Computed values

monoclinic OsSbS (#14) by DFT (PBEsol) -> computed smallest direct gap 1.316 eV; vs experiment: band gap = 1.2 eV (powder, 300 K, handbook value)
monoclinic ordered SnS1.75Se0.25 (#6), neutral vacant tin site (site 3 of 4), 24 atoms per supercell by PBE+D3(BJ) -> computed widest gap near the Fermi level 0.225 eV, computed gap between filled and empty levels 0.225 eV